Calculated properties

* MnP-type palladium monosilicide (Pnma): PET-OMat-S (machine-learned potential) average volume per atom 15.1 Å³ per atom; vs observed: volume 14.51 Å³/atom (diffraction)
* titania-II: PET-MAD-S 1.6+D3(BJ) (machine-learned potential) average volume per atom 10.1 Å³ per atom; vs observed: TiO2 (P42/mnm): volume 10.41 Å³/atom (diffraction)
* In<sub>5</sub>Al<sub>3</sub>P<sub>3</sub>Sb<sub>5</sub> (Pm): r2SCAN meta-GGA average volume per atom 29.2 Å³ per atom
* wurtzite gallium(III) phosphide (P6<sub>3</sub>mc): DFT (PBE) average volume per atom 20.8 Å³ per atom; vs observed: GaP (F-43m): volume 20.24 Å³/atom (diffraction)
* Hf<sub>3</sub>SnO<sub>8</sub> (Fmm2): r2SCAN meta-GGA (remark: doubtful: the cell's symmetry or starting geometry may have kept it from a lower structure) average volume per atom 11.1 Å³ per atom
* W<sub>3</sub>Ag (Pm-3m): EAM (force field) average volume per atom 17.6 Å³ per atom
* AlB<sub>3</sub>N<sub>2</sub>P<sub>2</sub> (Cm): r2SCAN meta-GGA average volume per atom 10.1 Å³ per atom
* ordered Mg<sub>0.5</sub>Hg<sub>0.5</sub>S (R3m): AM05 average volume per atom 24.5 Å³ per atom
* K4Bi2O5 (Amm2): MACE-MPA-0 (machine-learned potential) average volume per atom 23.0 Å³ per atom
* Mo<sub>4</sub>S<sub>2</sub>Se<sub>3</sub>Te<sub>3</sub> (Pm): rev-vdW-DF2 average volume per atom 21.8 Å³ per atom
* ordered Sn<sub>0.5</sub>Si<sub>0.5</sub>Pb (P3m1): DFT-LDA average volume per atom 32.3 Å³ per atom
* HfTiNbN3 (C2): DFT (PBEsol) average volume per atom 10.5 Å³ per atom
* ordered Hf<sub>0.5</sub>Ti<sub>0.5</sub>O<sub>2</sub> (I-4m2): DFT (PBEsol) average volume per atom 12.6 Å³ per atom
* SnGeTe<sub>3</sub> (P2<sub>1</sub>/c): rVV10 average volume per atom 34.7 Å³ per atom
* SRO (I4/mcm): DFT (PBE) average volume per atom 12.4 Å³ per atom; vs observed: SrRuO3 (Pnma): volume 12.08 Å³/atom (diffraction)
* WAs (P6<sub>3</sub>mc): PET-OMAD-S (machine-learned potential) average volume per atom 16.9 Å³ per atom
* In<sub>4</sub>P<sub>2</sub>AsSb (P1): DFT (PBEsol) average volume per atom 28.3 Å³ per atom
* beta-silicon carbide: DFT (PBEsol) average volume per atom 10.4 Å³ per atom; vs observed: volume 10.35 Å³/atom (diffraction)
* zirconium germanate (I4<sub>1</sub>/a): revPBE average volume per atom 11.0 Å³ per atom; vs observed: volume 10.41 Å³/atom (diffraction)
* Hg<sub>5</sub>SSe<sub>2</sub>Te<sub>2</sub> (R3m): PET-MAD-S 1.6 (machine-learned potential) average volume per atom 31.3 Å³ per atom
* TiVWNbO<sub>8</sub> (Pmmm): rSCAN (remark: doubtful) average volume per atom 10.9 Å³ per atom
* Fe<sub>2</sub>VN<sub>3</sub> (P3m1): DFT (PBEsol) average volume per atom 9.6 Å³ per atom
* NiZnSe<sub>2</sub> (R-3m): DFT (PBE) average volume per atom 17.4 Å³ per atom
* ThCr2Si2-type SrCo2P2 (I4/mmm): PET-OMat-S (machine-learned potential) average volume per atom 16.6 Å³ per atom; vs observed: volume 16.71 Å³/atom (diffraction)
* Zr<sub>2</sub>SnSiO<sub>8</sub> (P-1): DFT (PBEsol) average volume per atom 11.2 Å³ per atom
* Ba<sub>2</sub>ZrSnO<sub>6</sub> (Fm-3m): DFT (PBEsol) average volume per atom 14.3 Å³ per atom
* AgPb (Pm-3m): DFT (PBEsol) average volume per atom 22.9 Å³ per atom
* Sb<sub>4</sub>SSe<sub>3</sub>Te<sub>2</sub> (Cm): r²SCAN+D3(BJ) average volume per atom 28.3 Å³ per atom
* Mg<sub>5</sub>CdO<sub>6</sub> (C2/m): MACE-MPA-0+D3(BJ) (machine-learned potential) average volume per atom 10.0 Å³ per atom
* ferroelectric LiTaO3 (R3c): DFT-LDA average volume per atom 10.2 Å³ per atom; vs observed: volume 10.57 Å³/atom (293 K, diffraction)
* Al<sub>6</sub>AsP<sub>3</sub>Sb<sub>2</sub> (C2): PET-OMat-S (machine-learned potential) average volume per atom 24.1 Å³ per atom
* YIn<sub>2</sub>N<sub>3</sub> (Immm): DFT (PBEsol) average volume per atom 13.1 Å³ per atom